compound	symmetry	system	theory	average volume per atom [Å^3/atom]	observed
CoFePt$_3$Ni$_3$	P$\bar{4}$m2	-	PBE	13.0	-
SnSrHf$_2$O$_6$	P4/mmm	-	MACE-MPA-0 (machine-learned potential)	14.2	-
HfTi3N4Cl4	Cmm2	-	PBE+D3(BJ)	17.2	-
zinc-blende Sn$_{0.5}$Ge$_{0.5}$	-	-	PET-OMat-S (machine-learned potential)	30.0	-
rock-salt cadmium telluride	-	-	PBE	29.0	CdTe (F-43m): volume 34.01 Å³/atom (diffraction)
Pt$_{10}$Zn$_3$Sn$_3$	Amm2	+2.4% biaxial strain in the (100) plane	SevenNet-0 (machine-learned potential)	16.7	-
Sc$_6$GaTe$_2$	P$\bar{6}$2m	-	SevenNet-l3i5 (machine-learned potential)	22.8	-
L10 NiCu	-	+0.5% uniaxial strain along [110]	LDA	10.4	-
SrPbGe$_2$O$_6$	P4/mmm	-	PBEsol	11.2	-
DyCoSn	Pnma	-	PBE	20.4	volume 20.26 Å³/atom (diffraction)
CuPt-ordered InP$_{0.5}$As$_{0.5}$	R3m	-2% biaxial strain in the (0001) plane	PBE	27.4	-
SnGe4S2Se3	R3m	+2% biaxial strain in the (10-10) plane	PET-OMat-S (machine-learned potential)	24.3	-
SiGe5N8	Pm	+3% biaxial strain in the (001) plane	PET-OMat-S (machine-learned potential)	12.8	-
cubic Li3Bi	Fm-3m	-	SevenNet-0 (machine-learned potential)	18.8	-
NaLiLa$_2$Se$_4$	P4/mmm	-	PBE	27.5	-
Al$_2$Ga$_3$N$_3$Sb$_2$	R3m	-	rev-vdW-DF2	17.3	-
HgCuTa$_2$O$_6$	R32	-	PBE	12.3	-
Si5C3Ge2	I-4m2	+3% biaxial strain in the (001) plane	PBEsol	14.2	-
HfNb2N3	P2/m	at 15 GPa	PET-OMat-S (machine-learned potential)	10.7	-
SnZr$_3$Ge$_4$	P$\bar{4}$3m	-	PBEsol	28.4	-
InGa2N3	P3m1	+1.2% uniaxial strain along [1-100]	MACE-MPA-0 (machine-learned potential)	13.1	-
hcp hafnium	-	+1.5% biaxial strain in the (10-10) plane	PBEsol	21.9	unstrained Hf (P63/mmc): volume 22.35 Å³/atom (diffraction)
CuGaW$_2$O$_8$	C2/c	+2% biaxial strain in the (100) plane	PET-MAD-S 1.6 (machine-learned potential)	11.0	-
TiW$_2$NbSi$_4$	Pmm2	+2% uniaxial strain along [010]	rev-vdW-DF2	15.2	-